DFT results

| Compound | Space group | System | Theory | Remark | Result | lab value |
|---|---|---|---|---|---|---|
| pyrite-type SiAs2 | Pa-3 | - | revPBE+D3 | - | average volume per atom 17.6 Å3/atom | volume 18.21 Å³/atom (diffraction) |
| cubic Laves phase NbCr$_{2}$ | - | - | vdW-DF3-opt2 | - | K$_{0}$ 241 GPa | bulk modulus 229.4 GPa (experiment quoted from Chu et al. 1995) |
| IrO2 | P42/mnm | - | MACE-MPA-0 (a learned potential that was trained on PBE), at its own relaxed structure and not DFT's | - | average volume per atom 11.1 Å3/atom | volume 10.68 Å³/atom (diffraction) |
| SrHfO$_{3}$ | Pnma | - | RPBE | - | unit-cell edge length a 5.897 Å; b-axis length 8.297 Å; c lattice constant 5.857 Å | a = 4.069 Å (perovskite, on the paper's own axes) |
| calcite-type FeBO$_{3}$ | - | - | rev-vdW-DF2 | - | average volume per atom 9.0 Å3/atom | volume 8.95 Å³/atom (diffraction) |
| KI | Fm-3m | - | PBE+D3 | - | K$_{0}$ 13 GPa | bulk modulus 11.7 GPa |
| AsSeI | P2$_{1}$/c | - | OFR2 | - | formation energy per atom -0.18 eV/atom | - |
| rocksalt NaF | Fm-3m | geometry optimized with r2SCAN | CAM-B3LYP | - | calculated lowest direct bandgap 11.83 eV | band gap 11.5 eV (approximate value) |
| rock-salt SrS | Fm-3m | - | r2SCAN+rVV10 | - | high-frequency dielectric constant 4.32 | electronic permittivity 4.36 (rock-salt) |
| Ti$_{3}$SiC$_{2}$ | P6$_{3}$/mmc | - | SCAN | - | K$_{0}$ 197 GPa | bulk modulus 187 GPa (polycrystal) |
| trogtalite (CoSe$_{2}$) | - | - | r2SCANh | - | spin magnetic moment of Co 1.27 μB | - |
| wurtzite-stannite Cu$_{2}$MgSiS$_{4}$ | - | - | r2SCAN meta-GGA | - | average volume per atom 18.6 Å3/atom | volume 18.83 Å³/atom (293 K, diffraction) |
| cubic double perovskite Ba$_{2}$ZnWO$_{6}$ | - | - | LAK | - | unit-cell edge length a 8.201 Å | a = 8.118 Å (powder XRD) |
| hexagonal Sc$_{3}$In | P6$_{3}$/mmc | - | HSEsol | - | average volume per atom 22.5 Å3/atom | volume 23.13 Å³/atom (diffraction) |
| rocksalt PbS | - | - | r2SCAN meta-GGA | - | formation energy per atom -0.67 eV/atom | formation enthalpy -100 kJ/mol (298 K) |
| ZrAu$_{2}$ | I4/mmm | - | vdW-DF2 | - | formation energy per atom -0.56 eV/atom | - |
| K2EuGeSe5 | P21/c | - | vdW-DF2 | it relaxed far from the starting structure | spin magnetic moment of Eu 6.75 μB | - |
| D88 Zr$_{5}$Si$_{3}$ | - | geometry optimized with r2SCAN | RPA | - | cohesive energy E$_{coh}$ 6.22 eV/atom | - |
| Ca5(BO3)3F | Cm | - | r2SCAN+D4 | - | calculated lowest direct bandgap 4.95 eV | - |
| perovskite RbMnF3 | Pm-3m | - | B3LYP | - | formation energy per atom -3.06 eV/atom | - |
| SbSBr | Pnma | - | revPBE+D3 | - | average volume per atom 25.2 Å3/atom | volume 26.18 Å³/atom (diffraction) |
| hcp CrH | - | - | revPBE+D3 | - | K$_{0}$ 274 GPa | bulk modulus 248 GPa (298 K, DAC XRD compression) |
| Y$_{2}$Mo$_{4}$O$_{15}$ | P2$_{1}$/c | - | B3LYP | - | calculated lowest direct bandgap 5.24 eV | - |
| SrSn$_{2}$Se$_{4}$ | Fdd2 | - | vdW-DF3-opt2 | it relaxed far from the starting structure | average volume per atom 29.6 Å3/atom | volume 28.99 Å³/atom (293 K, diffraction) |